Simulation summary

Calculations on Zr2Ti2PdAu [No. 119] with optB86b-vdW yield a density of states within about 0.4 eV of the Fermi energy of 0.785 states/eV per atom. Calculations on O incorporated on the B sublattice in CrB-type nickel monoboride (substituted fraction x = 1/12) with r2SCAN+rVV10 yield a density of states within about 0.4 eV of the Fermi energy of 0.355 states/eV per atom. With r2SCAN+D4, we obtain for F incorporated on the N sublattice in Al6C3N2 [No. 166] (substituted fraction x = 1/8) (remark: doubtful: it includes the strain energy of another functional's geometry) a ΔE_sub of 0.4 eV. With PBEsol, we obtain for the (100) surface of Y3AsS2 [Immm] (7.9 Å film) a surface energy per unit area of 1.3 J/m^2. With HSE06, we obtain for a slab model of the (001) surface of WAl (parent-cubic {100} orientation, thickness of about 12 Å, with replacement of the outermost aluminum by platinum) a theoretical bandgap of 0.0 eV. Calculations on Ti substituting for Sc (site 1 of 2) in Sc3SiS2 [C2/m] (1 in 15) with r2SCAN+SOC yield a density of states within about 0.4 eV of the Fermi energy of 0.351 states/eV per atom. With r2SCAN, we obtain for a MgHg3Te4(11-20) slab [No. 160] (film thickness 11.5 Å) an ionisation energy of 5.3 eV. With optB88-vdW, we obtain for a MgLaSn(100) slab [No. 129] (film thickness 13.8 Å) a surface energy per unit area of 1.1 J/m^2. With HSE06, we obtain for Te incorporated on the S sublattice (site 1 of 3) in a sheet of Hf2Pt2S3Se5 (substituted fraction x = 1/9) an electron affinity (EA) of 4.8 eV. Calculations on an Y2Ni2Se(10-11) slab [No. 166] (film thickness 13.4 Å) with BEEF-vdW yield a magnetic moment of 0.0 μB/atom. With MACE-MPA-0 (machine-learned potential), we obtain for an AgCu4(101) slab [No. 123] (film thickness 10.6 Å) a surface energy per unit area of 1.2 J/m^2. Calculations on a Sr2MgZn(11-20) slab [No. 160] (film thickness 9.5 Å) with v2-sregTM yield a work function of 3.0 eV. Calculations on the (11-20) surface of wurtzite AlAs [P63mc] (14.0 Å film) with r2SCAN yield an average distance from each atom to its closest neighbor of 2.433 Å, a distance between the top and bottom atomic planes of the slab of 12.40 Å and a shortest nearest-neighbor distance of 2.392 Å. With r2SCAN, we obtain for an In2Te(0001) slab [No. 164] (film thickness 16.6 Å) a surface energy per unit area of 0.3 J/m^2. Calculations on an AcLaS4(010) slab [No. 8] (film thickness 12.9 Å) with v2-sregTM yield an electron affinity (EA) of 2.7 eV. Calculations on a TiNb2Mo3(010) slab [No. 35] (film thickness 9.0 Å) with LDA (remark: doubtful: it includes the strain energy of another functional's geometry) yield a surface energy per unit area of 2.9 J/m^2. With HSE06+D3, we obtain for a two-dimensional (2D) nanosheet of H3CdSI3 [No. 1] (2 layers thick) a thickness between the outermost atoms of 9.191 Å and an average interlayer spacing of 5.612 Å. With r2SCAN, we obtain for Pd substituting for Si in Hf2Si [I4/mcm] (1 in 8) a density of states within about 0.4 eV of the Fermi energy of 0.581 states/eV per atom. With r2SCAN, we obtain for a WC-type ZrSe(11-20) slab [No. 187] (film thickness 21.2 Å) an average distance from each atom to its closest neighbor of 2.729 Å, a distance between the top and bottom atomic planes of the slab of 20.14 Å and a shortest nearest-neighbor distance of 2.673 Å. Calculations on Ir5Co9 [No. 156] with vdW-DF-C09 (remark: doubtful: it includes the strain energy of another functional's geometry) yield an E_form of 0.1 eV/atom. Measurements on bulk HfO2 (phase not stated) find a smallest direct gap of 5.9 eV. With HISS+SOC, we obtain for a cotunnite hafnium oxide(010) slab [No. 62] (film thickness 9.9 Å) a theoretical direct band gap of 6.346 eV. Calculations on Ag incorporated on the Fe sublattice (next to 4 Fe and 4 Ge) in D03 Fe3Ge (doped with 4.17% silver) with r2SCAN yield a density of states within about 0.4 eV of the Fermi energy of 0.681 states/eV per atom, a spin polarization near EF of -46.23 %, a net spin magnetization integrated over the cell of 55.66 μB and a maximum site-projected spin moment of 2.760 μB. Calculations on Na2LaSbTe4 [P2/m] with r2SCAN+D3(BJ)-ATM yield an atomic volume of 33 Å³/atom. In experiments on WMoS4 (alloy, P63/mmc), the optical gap is 1.87 eV (1 layer, reflectance contrast at room temperature). Calculations on a two-dimensional (2D) nanosheet of WMoS4 [No. 8] (1-layer slab) with GW (G0W0@r2SCAN) yield a theoretical bandgap of 2.7 eV. With optB88-vdW, we obtain for SiGeN4 [No. 14] (remark: doubtful: it includes the strain energy of another functional's geometry) a mixing enthalpy with respect to Pa-3 SiN2 and Pa-3 GeN2 of 21.08 meV atom⁻¹. With r2SCAN, we obtain for Sr8Bi3SbO2 [No. 38] a density of 5.552 g cm⁻³, an average distance from each atom to its closest neighbor of 2.897 Å, a lattice constant a of 7.082 Å, a lattice parameter b of 7.082 Å, a cell parameter along the c axis of 17.67 Å and a mean Bi–neighbor distance (9 nearest neighbors) of 3.539 Å. With PBEsol, we obtain for a Co3Ni2(11-20) slab [No. 166] (film thickness 7.3 Å) an average distance from each atom to its closest neighbor of 2.352 Å, a distance between the top and bottom atomic planes of the slab of 5.941 Å and a shortest nearest-neighbor distance of 2.334 Å. With r2SCAN, we obtain for a Fe6Co(0001) slab [No. 166] (film thickness 11.3 Å) a work function of 3.9 eV. With PBEsol, we obtain for Te incorporated on the Bi sublattice in SrCuBi [No. 187] (substituted fraction x = 1/8) a density of states within about 0.4 eV of the Fermi energy of 0.305 states/eV per atom. With PBEsol, we obtain for C incorporated on the N sublattice (site 1 of 2) in HfNb4MoN6 [No. 146] (substituted fraction x = 1/24) a ΔE_sub of 1.3 eV. Calculations on a Ti2FePtSb2(110) slab [No. 122] (film thickness 4.3 Å) with vdW-DF3-opt2 yield an ionisation energy of 4.5 eV. Calculations on Si incorporated on the vanadium sublattice in Sr3MgV2O9 [No. 164] (substituted fraction x = 1/6) with r2SCAN yield a theoretical largest gap near EF of 1.260 eV and a theoretical highest occupied to lowest unoccupied eigenvalue gap of 0.000 eV.